Simulation summary

| compound | space group | system | lab value | method | remark | result |
|---|---|---|---|---|---|---|
| Ga1 In5 S6 | - | ultrathin sheet | - | DFT (r2SCAN) | doubtful | ionization potential 6.47 eV |
| HfO2 | P42/nmc | - | HfO2 (phase not stated): smallest direct gap = 5.9 eV | DFT (PBEsol) | - | theoretical direct band gap 4.676 eV |
| Ba2 F9 Ga1 Ni1 | P21 | - | - | PBE+U | - | average volume per atom 14.9 Å^3/atom |
| Ge1 Ni2 Pd2 Si3 | Pm | - | - | LAK | doubtful: it includes the strain energy of another functional's geometry | heat of formation -0.26 eV/atom |
| cubic perovskite BaZrO3 | - | -2% biaxial strain in the (111) plane | unstrained BaZrO3 (Pm-3m): volume = 14.73 Å³/atom (diffraction) | optB88-vdW | - | average volume per atom 14.8 Å^3/atom |
| alpha-Ga | - | -3% biaxial strain in the (001) plane | - | BLYP | - | electronic density of states near the Fermi level (within about 0.2 eV) 0.271 states/eV per atom; strain energy per atom 9.622 meV per atom; mean in-plane normal stress in the tension-positive convention -2.160 GPa |
| Nb2 Ni1 O8 Sn1 | C2/m | - | - | PET-OMat-S (machine-learned potential) | without LO-TO splitting | highest-frequency Γ mode without LO–TO splitting 900 cm-1 |
| GaAlB2P4 | Pmm2 | - | - | rev-vdW-DF2 | doubtful | electronic density of states near the Fermi level (within about 0.2 eV) 0.327 states/eV per atom |
| WMo2GeSi5 | Cm | -3.6% uniaxial strain along [010] | - | MACE-MPA-0 (machine-learned potential) | - | strain energy per atom 29.77 meV per atom; tension-positive uniaxial stress -19.42 GPa |
| Ge1 Pb1 Si14 | P-42m | - | - | DFT (LDA) | - | theoretical band-gap energy 0.00 eV |
| Hg5Se2Te3 | R-3m | - | - | DFT (PBE) | doubtful | electronic density of states near the Fermi level (within about 0.2 eV) 0.480 states/eV per atom |
| B1 Sb2 Sc1 | P3m1 | - | - | DFT (PBEsol) | - | average volume per atom 22.5 Å^3/atom |